PBEsol0 predicts that a neutral Cs-on-Rb antisite defect in ordered Cs₀.₅Rb₀.₅H (Cmmm, orthorhombic) (biaxially strained by +1.2% in the (110) plane, cell of 32 atoms) has a calculated max. energy gap near EF of 3.995 eV and a calculated energy gap between occupied and unoccupied states of 3.995 eV.
DD-RSH-CAM predicts that Se replacing S (site 2 of 2) in KHS (Pmc2₁, orthorhombic) (site fraction 1/8) has a calculated max. energy gap near EF of 6.183 eV and a calculated energy gap between occupied and unoccupied states of 6.183 eV.
PBEsol gives Sb substituting for S (site 2 of 5) in CdZn7S5Se3 (P3m1) (1 in 15) (remark: doubtful: the moment doesn't fit the electron count, so bands are partly filled on this k-mesh) a calculated max. energy gap near EF of 1.036 eV and a calculated energy gap between occupied and unoccupied states of 0.000 eV.
PBEsol predicts that neutral Cu in an interstitial position in GaPO₂S₂ (P1, triclinic) (periodic cell with 36 atoms) has a calculated max. energy gap near EF of 1.127 eV and a calculated energy gap between occupied and unoccupied states of 0.110 eV.
HSEsol gives a neutral Se vacancy defect in a sheet of Sb₂SSeTe (periodic cell with 20 atoms) a calculated max. energy gap near EF of 0.747 eV and a calculated energy gap between occupied and unoccupied states of 0.747 eV.
r2SCAN predicts that In₄Al₃As₆Sb (Cm, monoclinic) has a calculated max. energy gap near EF of 0.537 eV and a calculated energy gap between occupied and unoccupied states of 0.537 eV.
HSE06 gives neutral F in an interstitial position in BaOsCoO₆ (P312, trigonal) (periodic cell with 27 atoms) a calculated max. energy gap near EF of 0.783 eV, a calculated energy gap between occupied and unoccupied states of 0.295 eV, a cell spin magnetic moment of 2 μB and a maximum local spin moment of 0.527 μB.
DD-r2SCANH predicts that ordered SnS₁.₆Se₀.₄ (P-3m1, trigonal) has a calculated max. energy gap near EF of 1.815 eV and a calculated energy gap between occupied and unoccupied states of 1.815 eV. Experiment gives SnS1.6Se0.4 (alloy, P-3m1) a band gap of 1.9 eV (300 K, piezoreflectance).
GW (G0W0@r2SCAN) predicts that Mg₄Zn₃O₇ (Imm2, orthorhombic) has a calculated max. energy gap near EF of 4.591 eV and a calculated energy gap between occupied and unoccupied states of 4.591 eV.
B3PW91 predicts that a neutral Se vacancy defect (site 1 of 2) in Cu₂ZnSiSSe₃ (P1, triclinic) (periodic cell with 40 atoms) (remark: doubtful) has a calculated max. energy gap near EF of 1.435 eV.
r2SCAN+D4 gives a neutral P vacancy defect in KInP (C2/m, monoclinic) (periodic cell with 36 atoms) a calculated max. energy gap near EF of 0.459 eV and a calculated energy gap between occupied and unoccupied states of 0.000 eV.
BLYP predicts that a neutral Li vacancy defect in NaLi₂LaBi₂ (C2/m, monoclinic) (periodic cell with 24 atoms) has a calculated max. energy gap near EF of 0.491 eV and a calculated energy gap between occupied and unoccupied states of 0.000 eV.
LDA gives Se replacing As (site 1 of 2) in Al₃PAs₂ (P6₃mc, hexagonal) (site fraction 1/16) a calculated max. energy gap near EF of 1.106 eV and a calculated energy gap between occupied and unoccupied states of 0.000 eV.
DD-r2SCANH gives Ni replacing Si in Si₂CN₄ (Aea2, orthorhombic) (Ni doping level: 12.5%) a calculated max. energy gap near EF of 2.267 eV, a calculated energy gap between occupied and unoccupied states of 1.541 eV, a cell spin magnetic moment of 4 μB and a maximum local spin moment of 2.050 μB.
HSE06 gives Ga replacing Ge in wurtzite-stannite Cu₂CdGeS₄ (site fraction 1/4) a calculated max. energy gap near EF of 1.680 eV and a calculated energy gap between occupied and unoccupied states of 0.000 eV. In experiments on undoped Cu2CdGeS4 (orthorhombic wurtzite-like, Pmn21), the band gap is 2.05 eV (quoted from earlier experiment).
mBEEF predicts that the neutral Sn self-interstitial in ordered Sn₆Ge₀.₅Si₀.₅O₈ (P3m1, trigonal) (periodic cell with 30 atoms) has a calculated max. energy gap near EF of 1.864 eV and a calculated energy gap between occupied and unoccupied states of 0.000 eV.